{"formula": "TbCu2Ge2", "sg": "I4/mmm", "xc": "r2SCAN", "ΔEf [eV per atom]": -0.57}
{"formula": "Li9Al4Sn5", "sg": "P-3m1", "xc": "r2SCAN", "N_3p(EF) of Al in states/(eV·Al atom)": 0.20, "N_5s(EF) of Sn in states/(eV·Sn atom)": 0.078, "N_5p(EF) of Sn in states/(eV·Sn atom)": 0.22}
{"formula": "Y3In3TiTe8", "sg": "R-3m", "xc": "r2SCAN+rVV10", "shortest Ti–Te distance [Å]": 2.86, "shortest Y–Te distance [Å]": 3.05, "shortest In–Te distance [Å]": 3.26}
{"formula": "URhGe", "sg": "Pnma", "xc": "r2SCAN", "computed electronic band gap [eV]": 0.00, "experimental value": "band gap 0 eV (a metal, no gap)"}